Computed values

(114) MoNb3 surface [P4/mmm] by r²SCAN => work function 3.76 eV
AlFe2Mn [I4/mmm] by r²SCAN => magnetisation 0.00 T, size of the spin polarisation at Fermi level 0.00 % [expt.: AlFe2Mn (Fm-3m): saturation moment per atom 0.3425 μB (2 K, spontaneous magnetization)]
Co3Ga2 [P4/mmm], (110) surface by r²SCAN => work function 4.84 eV
CoCu15Mg8O32 [C2/m] by r²SCAN+U (remark: the magnetic order is undecided) => largest atomic moment 1.78 μB, magnetisation 0.04 T, lead of parallel spins over the best other order 0.0 meV per magnetic atom